{"compound": "stannite-type CZGS", "system": "+3% uniaxial strain along [001], other dimensions held", "method": "HSE", "calculated smallest direct gap [eV]": 1.698, "median photon energy of the optical transitions [eV]": 6.802, "strain-induced change in total energy [meV per atom]": 3.917, "axial stress under uniaxial loading (tensile positive) [GPa]": 2.972, "experiment": "unstrained Cu2ZnGeS4 (stannite, I-42m): band gap = 2.25 eV (300 K, direct)"}
{"compound": "A15 trimolybdenum silicide", "system": "-3% biaxial strain in the (001) plane", "method": "r²SCAN", "average volume per atom [A^3/atom]": 14.0, "experiment": "unstrained Mo3Si (Pm-3n): volume = 14.61 Å³/atom (diffraction)"}
{"compound": "Co₃Sb", "space_group": "Pm3̄m", "method": "PET-OMat-S (machine-learned potential)", "compression modulus [GPa]": 162}
{"compound": "C₁₄H₁₂O₈S₄", "space_group": "P1̄", "method": "HSE06+D3", "calculated Eg [eV]": 1.74}
{"compound": "Nb₄W₅", "space_group": "I4/mmm", "system": "+2.4% uniaxial strain along [110]", "method": "HSE03", "electronic density of states near the Fermi level (within about 0.2 eV) [states/eV per atom]": 0.530}
{"compound": "La₃Pd₄Cu₄", "space_group": "Immm", "method": "optB88-vdW", "electronic density of states near the Fermi level (within about 0.4 eV) [states/eV per atom]": 0.449}
{"compound": "AuPTe", "space_group": "Cm", "system": "+2.4% uniaxial strain along [010]", "method": "PET-OMat-S (machine-learned potential)", "remark": "doubtful: it relaxed to a cell whose proportions differ from the given one's by over 8%", "strain-induced change in total energy [meV per atom]": 4.907, "axial stress under uniaxial loading (tensile positive) [GPa]": 2.590}
{"compound": "PuOs₂Ge₂", "space_group": "I4/mmm", "method": "PET-OMat-S (machine-learned potential)", "arithmetic mean of the Voigt and Reuss shear moduli [GPa]": 57.01, "Young's modulus (Voigt–Reuss–Hill average) [GPa]": 151.8, "elastic modulus C11 [GPa]": 205.2, "elastic modulus C12 [GPa]": 102.5, "elastic modulus C13 [GPa]": 128.5, "elastic modulus C33 [GPa]": 229.9}
{"compound": "PbPr2Sc2O7", "space_group": "I4/mmm", "method": "MACE-MPA-0 (machine-learned potential)", "arithmetic mean of the Voigt and Reuss shear moduli [GPa]": 43.28, "Young's modulus (Voigt–Reuss–Hill average) [GPa]": 118.1, "elastic modulus C11 [GPa]": 244.6, "elastic modulus C12 [GPa]": 70.33, "elastic modulus C13 [GPa]": 108.0, "elastic modulus C33 [GPa]": 252.1}
{"compound": "TiPt₃Li₂", "space_group": "Cmmm", "method": "HISS+SOC", "calculated Eg [eV]": 0.00}
{"compound": "HfS₂ (hafnium disulphide)", "space_group": "Pca2₁", "method": "GGA-PBEsol", "hole eff. mass (directional harmonic avg.) [mₑ]": 0.343}
{"compound": "Mn₂Ga₂Si", "space_group": "P3̄m1", "method": "PET-OMat-S (machine-learned potential)", "arithmetic mean of the Voigt and Reuss shear moduli [GPa]": 50.31, "Young's modulus (Voigt–Reuss–Hill average) [GPa]": 130.3, "elastic modulus C11 [GPa]": 165.7, "elastic modulus C12 [GPa]": 93.09, "elastic modulus C13 [GPa]": 50.43, "elastic modulus C33 [GPa]": 235.7}
{"compound": "MgY₂Ag", "space_group": "Ima2", "method": "r²SCAN", "electronic density of states near the Fermi level (within about 0.4 eV) [states/eV per atom]": 0.872, "energy relative to the ordered P4mm structure [meV per atom]": 12.94}
{"compound": "L12 titanium trialuminide", "system": "-3% uniaxial strain along [110], other dimensions held", "method": "r²SCAN", "remark": "without LO-TO splitting", "highest optical phonon frequency at Γ [cm^-1]": 392}
{"compound": "Ta₂Se₃", "space_group": "P2₁/m", "system": "+3% biaxial strain in the (001) plane", "method": "r²SCAN", "calculated Eg [eV]": 0.00}
{"compound": "NaGaW₂O₈", "space_group": "P3̄m1", "method": "PET-OMAD-S (machine-learned potential)", "elastic modulus C44 [GPa]": 18.41, "isotropic Poisson ratio (VRH)": 0.291, "longitudinal sound velocity vl (polycrystalline) [km/s]": 3.916, "transverse elastic wave velocity in the polycrystal [km/s]": 2.124, "θD from elastic constants [K]": 288.0}
{"compound": "TiNb₂WCo₂", "space_group": "I4mm", "system": "+1.5% biaxial strain in the (001) plane", "method": "SevenNet-0 (machine-learned potential)", "average volume per atom [A^3/atom]": 15.2}
{"compound": "Ni₃PtPd₃Al", "space_group": "C2/c", "method": "BEEF-vdW", "net spin moment [μB/atom]": 0.21}
{"compound": "LiRuO₃", "space_group": "R3̄", "method": "r²SCAN+rVV10", "remark": "doubtful: it includes the strain energy of another functional's geometry", "ΔEf [eV/atom]": -1.44}
{"compound": "HfVO₄", "space_group": "I4₁md", "system": "+1% uniaxial strain along [100]", "method": "MACE-MPA-0 (machine-learned potential)", "remark": "doubtful: the cells may differ in a second way, such as a distortion that only some of them made, so their differences needn't come from the stated change", "strain-induced change in total energy [meV per atom]": 2.227, "axial stress under uniaxial loading (tensile positive) [GPa]": 1.381}
{"compound": "MgGa₂O₄ (magnesium gallate)", "space_group": "Pnma", "method": "SevenNet-0 (machine-learned potential)", "lowest optical phonon frequency at Γ (imaginary shown as negative) [cm^-1]": 67.53}
{"compound": "HgGaCl₄", "space_group": "P1̄", "system": "-1.2% uniaxial strain along [100]", "method": "r²SCAN+D3(BJ)", "average volume per atom [A^3/atom]": 26.6}
{"compound": "hcp nickel", "space_group": "P6₃/mmc", "system": "-1% biaxial strain in the (10-10) plane", "method": "GGA-PBEsol", "lowest optical phonon frequency at Γ (imaginary shown as negative) [cm^-1]": 145.4}
{"compound": "CaAg2S2", "space_group": "P-3m1", "method": "GGA-PBEsol", "extinction coefficient at 193 nm": 1.730}
{"compound": "Sc₄CdCu₂Zn", "space_group": "R3̄m", "system": "+0.75% biaxial strain in the (0001) plane", "method": "r²SCAN", "out-of-plane strain ε⊥ for the (0001) orientation [%]": -0.424}
{"compound": "Mg2ZnAl", "space_group": "P1", "method": "MACE-MPA-0 (machine-learned potential)", "transverse elastic wave velocity in the polycrystal [km/s]": 2.626, "θD from elastic constants [K]": 327.6}
{"compound": "Mg2CoAl", "space_group": "P63/mmc", "system": "on the lattice of Mg2PtAl", "method": "DFT-LDA", "calculated Eg [eV]": 0.00}
{"compound": "Mg₂AgCl₅", "space_group": "Cmcm", "method": "PBE0-1/3", "calculated smallest direct gap [eV]": 6.188}
{"compound": "CrMo2C2", "space_group": "R-3m", "method": "SevenNet-l3i5 (machine-learned potential)", "arithmetic mean of the Voigt and Reuss shear moduli [GPa]": 89.98, "Young's modulus (Voigt–Reuss–Hill average) [GPa]": 245.6, "elastic modulus C11 [GPa]": 405.1, "elastic modulus C12 [GPa]": 218.7, "elastic modulus C13 [GPa]": 259.2, "elastic modulus C33 [GPa]": 462.2}
{"compound": "Cu₂AuGaSe₄", "space_group": "I4̄2m", "system": "-1% biaxial strain in the (100) plane", "method": "r²SCAN", "c-axis length [Å]": 10.94, "crystal density [g cm⁻³]": 6.656, "nearest-neighbor distance averaged over all atoms [Å]": 2.408, "shortest Au–neighbor distance in the first coordination shell [Å]": 2.552, "longest Au bond length in the first coordination shell [Å]": 2.552, "out-of-plane strain ε⊥ for the (100) orientation [%]": 1.665}
{"compound": "MoCu₅", "space_group": "P6̄2m", "method": "optB88-vdW", "electronic density of states near the Fermi level (within about 0.2 eV) [states/eV per atom]": 0.537}
{"compound": "FeRh₂S₄", "space_group": "P1̄", "method": "PET-OMat-S (machine-learned potential)", "compression modulus [GPa]": 69}